- Cd2MgHg2ZnS6 [Cm]: SevenNet-0 (machine-learned potential) shear modulus (Hill average) 16.44 GPa, Young's modulus (Hill average) 44.63 GPa, highest zone-centre vibration of the computed cell 317.4 cm⁻¹, energy of mixing from Cd2Hg3ZnS6 and Cd2Mg3ZnS6 in the Cm structure 3.632 meV/atom, Poisson's ratio (Hill average) 0.357, longitudinal speed of sound in a polycrystal 3.834 km/s
- SrBiAsO6 [P312, No. 149]: BLYP static permittivity 13
- SrCuIn3 [I4mm, No. 107], in the LaCuIn3 lattice: MS-PBEl computed band gap 0.0 eV
- Nb4W [I4/m, No. 87], +1.5% equibiaxial strain in (001), other strain components zero: MACE-MPA-0 (machine-learned potential) lowest optical phonon at the zone centre (negative if imaginary) 125.5 cm⁻¹
- MgMoN2 [P63/mmc], +3% biaxial strain in the (10-10) plane: rev-vdW-DF2 volume 10 Å³/atom; vs experiment: unstrained MgMoN2 (P63/mmc): volume 9.68 Å³/atom (298 K, diffraction)
- Ta3CrMo2 [P4/mmm, No. 123], in the Ta3WMo2 lattice: hybrid DFT (HSE06) density of states within about 0.2 eV of the Fermi level 0.743 states/eV per atom
- RbTlCuAuI4 [C2]: PBEsol+D3(BJ) (remark: doubtful: it includes the strain energy of another functional's geometry) energy of mixing from RbTlAu2I4 and RbTlCu2I4 in the I222 structure -7.738 meV/atom
- LiGaSe2 [P3m1, No. 156]: DFT (PBEsol) energy of formation -0.8 eV/atom
- YAlO3 [P3m1]: GAM (remark: without LO-TO splitting) top optical phonon 784 cm-1
- SrPt2Ag3 [P6/mmm, No. 191]: DFT (PBEsol) lowest optical phonon at the zone centre (negative if imaginary) 55.06 cm⁻¹
- MgGa2Te4 [R-3m, No. 166]: rVV10 elastic constant C44 10.23 GPa, Poisson's ratio (Hill average) 0.296
- Pb2BO3Br [P321, No. 150]: DFT (PBEsol) energy of formation -1.7 eV/atom
- MnRhPtAu [Pmmm]: DFT (PBEsol) longitudinal speed of sound in a polycrystal 4.579 km/s, transverse speed of sound in a polycrystal 2.340 km/s, elastic Debye temperature 319.3 K
- KTlAu2Te2 [C2/m]: DFT (PBEsol) volume 30 Å³/atom
- Pb3SeTe2 [Immm, No. 71]: DFT (r2SCAN) computed smallest direct gap 0.851 eV
- Pd5SiAs [P4/mmm]: DFT (r2SCAN) energy of formation -0.4 eV/atom